Computed values

Task: estimate the r2SCAN meta-GGA result for Na3Zn2SbO6 (C2/m).
Answer: energy of formation -1.8 eV per atom

Task: estimate the HSE06 hybrid DFT result for wurtzite-stannite Ag₂ZnGeS₄.
Answer: energy of formation -0.5 eV per atom
When Ag2ZnGeS4 (phase not stated) is measured, the formation enthalpy is -448.9 kJ/mol, or -0.5816 eV/atom (298.15 K, from equilibrium with GeS, Ge and ZnS, extrapolated from about 500 K, EMF of galvanic cells).

Task: estimate the r2SCAN+rVV10 result for Rh₂CuSb (rhodium copper antimonide) (I4/mmm, No. 139).
Answer: density 11.21 g/cm³, energy above competing phases -31 meV/atom, cohesive energy 4.94 eV/atom and states at Fermi level 0.32 per eV per atom

Task: estimate the r2SCAN+rVV10 result for Ba₃SiI₂ (Fddd, No. 70).
Answer: bulk modulus 22 GPa

Q: What does r2SCAN+U give for Sr16Mn7GeMo8O48 (P-1)?
A: The largest atomic moment is 4.17 μB, the magnetisation is 0.06 T and the lead of parallel spins over the best other order is -12 meV per magnetic atom.

Q: What does r2SCAN meta-GGA give for B-niobium(V) oxide (C2/c, No. 15)?
A: The energy of formation is -2.9 eV per atom.
In experiments on Nb2O5 (phase not stated), the formation enthalpy is -463.2 kcal/mol (298 K).

Q: What does r2SCAN meta-GGA give for intermetallic LiCu₂Zn₂ (I4/mmm, No. 139)?
A: The surface energy of the lowest termination of the easiest face is 0.61 J/m² and the work function of the lowest termination of the easiest face is 3.14 eV.

Task: estimate the r2SCAN meta-GGA result for Fe₇Co₂₄As (iron cobalt arsenide) (Pm3̄m, No. 221).
Answer: bulk modulus 200 GPa

Q: What does r2SCAN meta-GGA give for intermetallic La₅CuBi₃ (P6₃/mcm, No. 193)?
A: The density is 8.07 g/cm³, the cohesive energy is 4.27 eV/atom and the states at Fermi level is 0.77 per eV per atom.

Task: estimate the r2SCAN meta-GGA result for ZrPt8 (I4/mmm).
Answer: elongation of the equilibrium shape 1.09, flatness of the equilibrium shape 1, share of the equilibrium shape on its main form of face 54 %, mean surface energy of the equilibrium shape 1.89 J/m², formation energy of a 5 nm particle -0.307 eV per atom and sphericity of the equilibrium shape 0.94

Q: What does the study of a defect (r2SCAN, against HSE06's band edges) give for Si at an interstitial site (Siᵢ) in Pb₃TiO₅ (lead titanium oxide) (P2₁, No. 4)?
A: The defect's formation energy in mid-gap, under the growth that favours it is 2.54 eV and the interstitial's formation energy in mid-gap, from its element is -1.85 eV.

Q: What does r2SCAN+rVV10 give for olivine-type Er₂ZnS₄?
A: The volume is 23 Å³ per atom.

Q: What does HSE06 hybrid DFT give for TlAg₁₅Ga₁₆Se₂₄S₈ (P1, No. 1)?
A: The calculated band gap with spin-orbit coupling is 1.35 eV, the density is 5.39 g/cm³ and the energy above competing phases is 18 meV/atom.

Q: What does r2SCAN+rVV10 give for PdAsS (P2₁3, No. 198)?
A: The shear modulus is 43 GPa and the Young's modulus is 115 GPa.

Q: What does r2SCAN meta-GGA give for intermetallic HoPt₃ (Pm3̄m, No. 221) (remark: 4f moments left out)?
A: The net moment is 0.0 μB per atom.

Q: What does an estimate of Ce³⁺'s light (PBEsol ΔSCF and a learned potential's force constants) give for yttrium scandate (Ibca, No. 73)?
A: The estimated Stokes shift of Ce³⁺ is 0.29 eV and the estimated width of each of Ce³⁺'s two emission bands at 300 K is 235 meV.

Q: What does r2SCAN meta-GGA give for an intermetallic TiNbTc₂(211) slab (Fm3̄m, No. 225)?
A: The work function is 3.9 eV.

Task: estimate the r2SCAN meta-GGA result for a fcc hafnium(100) slab.
Answer: work function 4.1 eV
As measured, Hf (P63/mmc) has a work function of 3.6 eV (thermionic).

Task: estimate the G0W0 from r2SCAN result for ScAlCO (P63mc).
Answer: calculated band gap by G0W0 2.58 eV

Q: What does r2SCAN meta-GGA give for MnFeGa (Pnma)?
A: The largest atomic moment is 3.39 μB, the magnetisation is 1.69 T, the size of the spin polarisation at Fermi level is 26 % and the lead of parallel spins over the best other order is 95 meV per magnetic atom.

Task: estimate the r2SCAN meta-GGA result for ScHf2Sb (I-4).
Answer: shear modulus 52 GPa and Young's modulus 133 GPa

Q: What does r2SCAN meta-GGA give for an intermetallic Co₅Ir₃(110) slab (C2/c, No. 15)?
A: The surface energy is 2.6 J/m².

Task: estimate the r2SCAN meta-GGA result for K2CuTaSe4 (Fddd).
Answer: bulk modulus 20 GPa

Q: What does HSE06 hybrid DFT give for YAg₁₆Al₇B₈O₃₂ (I4̄, No. 82)?
A: The energy of formation is -1.8 eV per atom.